Calculated properties

[PET-MAD-S 1.6 (machine-learned potential)] CuInTe2 (copper indium telluride) (space group I-42d): volume = 30.3 Å³ per atom [observed: volume = 29.33 Å³/atom (diffraction)]
[DFT-PBEsol] ZnSiPSb (space group Cc), -1.5% equibiaxial strain in (001) (remark: doubtful): direction-averaged optical dielectric constant = 14.36, static refractive index n(0) averaged over directions = 3.789
[DFT-r2SCAN] intermetallic Ti2MoAu (space group Ama2): bulk resistivity at room temperature = 94.3 μΩ cm
[HSE12s] ordered Sc0.75In0.25N (space group Pm-3m), at 7.5 GPa: calculated E_gap = 1.46 eV
[r2SCAN+rVV10] Sc2In2C (space group R-3m): ΔH_f = -0.58 eV per atom
[DFT-PBEsol] MgYFe4 (space group F-43m): second-order elastic constant C44 = 74.54 GPa, maximum site-projected spin moment = 1.783 μ_B, Poisson's ratio from the Hill-averaged bulk and shear moduli = 0.242, longitudinal sound velocity v_l (polycrystalline) = 5.409 km/s, transverse sound velocity v_t of the polycrystalline aggregate = 3.155 km/s, elastic Debye temperature θ_D = 431.2 K
[PBEsol+D3] InGa3Al2P6 (indium gallium aluminum phosphide) (space group Cm): average electron effective mass = 0.35 mₑ
[DFT-r2SCAN] BeZn4Se4Te (space group Cm): ⟨d⟩ from the Be site to its 4 NNs = 2.296 Å
[HSEsol] CuHg2GaTe2S2 (space group C2): calculated E_gap = 0.85 eV
[MACE-MPA-0 (machine-learned potential)] NaIrSSe (space group R3m): ΔH_f = -0.45 eV per atom
[DFT-HSE06] In3Al2P4Sb (space group R3m): calculated E_gap = 0.29 eV
[PET-OMat-S (machine-learned potential)] intermetallic HfFeGa5 (space group P4/mmm) (remark: without LO-TO splitting): highest Γ-point phonon frequency = 290 cm⁻¹
[DFT-PBEsol] LuTaSe4 (lutetium tantalum selenide) (space group P2/c), uniaxial strain ε = -2% along [010]: volume = 23.4 Å³ per atom
[DFT-HSE06] Zr3Co (space group Cmcm), +2.25% shear strain between [010] and [001]: D(E) averaged from about 0.2 eV below to about 0.2 eV above E_F = 0.879 states/eV per atom, strain energy E_s = 1.761 meV atom⁻¹, shear stress τ = 1.232 GPa
[r2SCAN+D3(BJ)] gray As (space group R-3m), uniaxial strain ε = -1% along [11-20]: cell length a = 3.756 Å, c lattice constant = 10.69 Å, ρ = 5.753 g/cm³, average distance from each atom to its closest neighbor = 2.504 Å, shortest As–neighbor distance in the first coordination shell = 2.504 Å, maximum distance from As to its first-shell neighbors = 2.519 Å [observed: unstrained As (A7, R-3m): a = 3.763, c = 10.555 Å (293 K); unstrained As (grey, trigonal, R-3m): density = 5.73 g/cm³ (298 K)]
[DFT-PBEsol] KGaSnS4 (space group I-4), +1.5% biaxial strain in the (001) plane, other dimensions held: ε(0) = 8.2
[DFT-r2SCAN] Rb5KO2Te (space group P4/mmm) (remark: without LO-TO splitting): highest Γ-point phonon frequency = 296 cm⁻¹
[DFT-PBEsol] intermetallic Mg3RhGa2 (space group Immm), uniaxial strain ε = +2% along [100]: D(E) averaged from about 0.2 eV below to about 0.2 eV above E_F = 0.455 states/eV per atom, strain energy E_s = 0.625 meV atom⁻¹, stress along the uniaxial loading direction (positive for tension) = 0.509 GPa
[DFT-r2SCAN] BeHg3S4 (space group I-42m), +1% biaxial strain in the (001) plane, other dimensions held (remark: doubtful: two programs disagree under PBEsol): strain energy E_s = 1.974 meV atom⁻¹
[DFT-r2SCAN] TiCu3S4 (space group I-42m): cell length a = 5.271 Å, c lattice constant = 10.59 Å, ρ = 4.140 g/cm³, average distance from each atom to its closest neighbor = 2.285 Å
[DFT (LDA)] InMnVF6 (indium manganese vanadium fluoride) (space group P312): ΔH_f = -2.65 eV per atom
[DFT-PBEsol] LaCu2Zn3 (space group P6/mmm) (remark: without LO-TO splitting): highest Γ-point phonon frequency = 234 cm⁻¹
[r2SCAN0] HgZn3S3Te (space group P3m1): calculated E_gap = 1.63 eV
[DFT-r2SCAN] Cu2Al2S3Te (space group C2), +2.25% biaxial strain in the (100) plane: min. optical phonon freq. at Γ (imag. as negative) = 69.64 cm⁻¹, direction-averaged optical dielectric constant = 6.714, static refractive index n(0) averaged over directions = 2.591
[HSE06+D3(BJ)] SbOF (space group Pna21): min. optical phonon freq. at Γ (imag. as negative) = 45.14 cm⁻¹
[DFT-r2SCAN] MgAg2SnSe4 (magnesium silver tin selenide) (space group I-42m), +0.5% equibiaxial strain in (100) (remark: without LO-TO splitting): highest Γ-point phonon frequency = 280 cm⁻¹
[PET-OMAD-S (machine-learned potential)] ZnCd2Se3 (zinc cadmium selenide) (space group P3m1), -3% strain along the [0001] axis, no transverse cell relaxation: strain energy E_s = 6.974 meV atom⁻¹, stress along the uniaxial loading direction (positive for tension) = -2.875 GPa
[SevenNet-l3i5 (machine-learned potential)] BaReN3 (barium rhenium nitride) (space group Cmcm), lattice fixed to that of BaMnN3 (remark: without LO-TO splitting): highest Γ-point phonon frequency = 1102 cm⁻¹
[DFT-r2SCAN] WFe3Si2 (space group P4/mmm), +1.5% uniaxial strain along [100] (remark: doubtful): strain energy E_s = 3.409 meV atom⁻¹
[DFT-HSE06] intermetallic CaMgGa3 (space group I-4m2): min. optical phonon freq. at Γ (imag. as negative) = 92.93 cm⁻¹
[optB88-vdW] intermetallic ScIrGa2 (space group Cmcm): D(E) averaged from about 0.2 eV below to about 0.2 eV above E_F = 0.614 states/eV per atom
[DFT (LDA)] intermetallic Mg4ZnCu3 (space group P4/mmm): D(E) averaged from about 0.2 eV below to about 0.2 eV above E_F = 0.261 states/eV per atom